SevenNet-0+D3(BJ) (machine-learned potential) run on LaScNb2O8 (space group I-4), neutral O interstitial, 24-atom cell, from the pure elements finished: formation energy E_f = 2.39 eV
r2SCAN+D3(BJ) run on TaSi2, film, in (001) orientation,, thickness ~8 Å, Ge replacing the outermost Si atoms finished: density of states within about 0.2 eV of the Fermi energy = 0.516 states/eV per atom
GGA-PBEsol run on CoSi2, film, in (110) orientation,, thickness ~9 Å, W replacing the outermost Si atoms finished: electron work function = 5.10 eV
HSE06@PBE run on orthorhombic GeSe, two-dimensional crystal, 3-layer-thick film finished: calculated band gap E_g = 1.36 eV; vs experimental value: GeSe (Pnma): band gap 1.26 eV (nanostructure, 4 layers, diffuse reflectance)
r²SCAN run on Sr3Zr2SnO9 (space group Cmmm, orthorhombic) finished: conduction-band effective mass = 0.92 mₑ
PET-OMat-S (machine-learned potential) run on Zr2Ta5C7 (space group P-1, triclinic), W on the Ta site (site 1 of 3), site fraction 1/10 finished: substitution energy = 1.75 eV
r2SCAN+D3(BJ) run on InGa3S4 (space group P3m1) finished: cell parameter a = 3.642 Å, c-axis length = 15.77 Å
MACE-MPA-0 (machine-learned potential) run on In3Sn (space group I4/mmm, tetragonal) finished: E_form = 0.01 eV per atom
LDA run on Sr2CuO2I2 (space group I4/mmm, tetragonal) finished: density of states within about 0.2 eV of the Fermi energy = 0.157 states/eV per atom
PET-OMAD-S (machine-learned potential) run on Ge7Si5 (space group R3, rhombohedral), Al on the Si site (site 1 of 5), site fraction 1/10 finished: substitution energy = 0.44 eV
GGA-PBE run on cubic SrCrO3, neutral Sr vacancy, 40-atom supercell, referenced to the pure elements finished: formation energy E_f = 6.40 eV
revTPSS run on ordered Hf0.25Ti0.75Si (space group Pm, monoclinic), neutral Si vacancy (site 1 of 4), 32-atom supercell finished: density of states within about 0.4 eV of the Fermi energy = 0.506 states/eV per atom